- ordered Mg₀.₅Hg₀.₅Te (P3m1), pressure: 1 GPa: HSE calculated band gap 1.07 eV
- ordered In₀.₇₅Ga₀.₂₅Se₀.₇₅S₀.₂₅ (R3m), +1.5% shear, axes [1-100] and [0001]: PBE0 calculated band gap 1.88 eV
- Ca₂CdO₃ (Immm): HISS calculated band gap 2.78 eV
- titanium(I) fluoride (R-3m): HSE06+D3(BJ) calculated band gap 0.00 eV
- V2MoCu (P4/mmm): HSE12s calculated band gap 0.00 eV
- Ba₂PI (P-3m1): HSE03 calculated band gap 1.89 eV
- OsB2 (P63/mmc): HSE calculated band gap 0.00 eV [measured: OsB2 (Pmmn): band gap = 0 eV (a metal, no gap)]
- BaPtInSn₂ (Imm2), biaxially strained by -0.8% in the (001) plane: rev-vdW-DF2 calculated band gap 0.00 eV
- silicon monophosphide (R-3m), biaxially strained by -1% in the (0001) plane: HSE06+D3(BJ) calculated band gap 1.08 eV [measured: unstrained SiP (Cmc21): band gap = 1.71 eV]
- Hf₂TaC₂ (R-3m): WC calculated band gap 0.00 eV
- ordered In₀.₂Al₀.₄Ga₀.₄P₀.₂As₀.₈ (Cm): optPBE-vdW calculated band gap 0.90 eV
- Ag₄PbSiS₆ (Cm): AM05 (remark: doubtful: the gap is so narrow that the bands may be crossed or inverted) calculated band gap 0.03 eV